Computed values

Task: estimate the PBEsol+D3 result for trigonal GeSSe (P3m1) (-1.5% [0001] uniaxial strain).
Answer: volume 19.9 Å³/atom

Task: estimate the DFT-PBEsol result for cubic Ag₃Sn (Pm-3m).
Answer: volume 18.2 Å³/atom
In experiments on Ag3Sn (Pmmn), the volume is 18.49 Å³/atom (diffraction).

Task: estimate the PET-OMAD-S (machine-learned potential) result for cubic ordered Ba₀.₂₅Sr₀.₇₅Te (Pm-3m).
Answer: volume 37.6 Å³/atom

Task: estimate the DFT-PBEsol result for tetragonal PdS (palladium sulfide) (P4₂/mmc).
Answer: volume 18.5 Å³/atom
Experimentally, PdS (P42/m) has a volume of 17.07 Å³/atom (diffraction).

Q: What does SevenNet-0 (machine-learned potential) give for orthorhombic RuW₂MoC₄ (Pmm2)?
A: The volume is 10.5 Å³/atom.

Task: estimate the DFT-PBE result for O3-NaRhO₂.
Answer: volume 11.4 Å³/atom
Experiment gives it a volume of 10.75 Å³/atom (diffraction).

Task: estimate the DFT-PBEsol result for monoclinic BaMg₂SbAs (C2/m).
Answer: volume 29.0 Å³/atom

Task: estimate the DFT-PBEsol result for rock-salt lutetium nitride.
Answer: volume 13.1 Å³/atom
Experiment gives LuN (Fm-3m) a volume of 13.53 Å³/atom (diffraction).

Q: What does DFT-PBEsol give for hexagonal Li3P (P63/mmc) (remark: doubtful)?
A: The volume is 14.3 Å³/atom.
Experimentally, it has a volume of 14.63 Å³/atom (167 K, diffraction).

Q: What does DFT-PBEsol give for AlInP2 (P-4m2)?
A: The volume is 22.8 Å³/atom.

Task: estimate the SevenNet-0 (machine-learned potential) result for rock-salt magnesium sulfide (Fm-3m) (+1% [001] uniaxial strain).
Answer: volume 17.9 Å³/atom
In experiments on unstrained MgS (Fm-3m), the volume is 17.61 Å³/atom (diffraction).

Task: estimate the DFT-PBEsol result for wurtzite ZnSe (P63mc).
Answer: volume 22.3 Å³/atom
In experiments on it, the volume is 22.39 Å³/atom (diffraction).

Q: What does DFT-PBEsol give for metacinnabar (mercury sulfide)?
A: The volume is 25.5 Å³/atom.
When it is measured, the volume is 25.05 Å³/atom (diffraction).

Task: estimate the DFT-PBE result for trigonal Ga₃Ni₂ (P-3m1).
Answer: volume 14.1 Å³/atom
Experimentally, it has a volume of 13.89 Å³/atom (diffraction).

Q: What does DFT-PBEsol give for tetragonal SnPb₂S₂Se (I4/mmm)?
A: The volume is 25.8 Å³/atom.

Q: What does DFT-PBEsol give for zinc-blende InP (F-43m)?
A: The volume is 25.3 Å³/atom.
In the lab, it shows a volume of 25.03 Å³/atom (diffraction).

Q: What does DFT-PBEsol give for L12 PdPt₃?
A: The volume is 14.8 Å³/atom.

Q: What does DFT (r2SCAN) give for hexagonal TiP₂ (titanium diphosphide) (P6/mmm)?
A: The volume is 14.6 Å³/atom.

Q: What does r2SCAN+D3(BJ) give for B1 lithium hydride (pressurized to 10 GPa)?
A: The volume is 6.4 Å³/atom.
Measurements on LiH (Fm-3m) at ambient pressure find a volume of 8.16 Å³/atom (diffraction).

Task: estimate the PET-MAD-S 1.6 (machine-learned potential) result for rhombohedral ordered Mg₀.₅Cd₀.₅Se (R-3m).
Answer: volume 21.7 Å³/atom

Task: estimate the MACE-MPA-0+D3(BJ) (machine-learned potential) result for trigonal YAlN₂ (P3m1) ((0001) plane strained biaxially by +3%).
Answer: volume 14.5 Å³/atom

Task: estimate the PBEsol+D3(BJ) result for rock-salt sodium bromide.
Answer: volume 24.5 Å³/atom
When it is measured, the volume is 26.64 Å³/atom (diffraction).

Q: What does DFT-PBE give for rhombohedral YOF (R-3m) (at 2.5 GPa)?
A: The volume is 13.2 Å³/atom.
When YOF (R-3m) at ambient pressure is measured, the volume is 13.10 Å³/atom (diffraction).

Task: estimate the DFT-PBEsol result for trigonal K₂PdC₂ (P-3m1) (+0.5% [0001] uniaxial strain).
Answer: volume 23.5 Å³/atom